Simulation summary

Q: What does linear response in r2SCAN give for orthorhombic BaPd3As [Imma, no. 74]?
A: The dimensionless e-ph coupling constant is 0.28.

Task: estimate the r2SCAN result for tetragonal MgBeS2 [I-42d, no. 122].
Answer: incompressibility 76 GPa

Q: What does PBE0 give for monoclinic Na2Sc(CO3)(PO4) [P2_1/m, no. 11]?
A: The static dielectric constant κ is 6.6.

Q: What does HSE06 give for Sr2CaWO6 [P21/c]?
A: The average volume per atom is 13.8 A^3/atom.
Measurements on it find a volume of 13.84 Å³/atom (293 K, diffraction).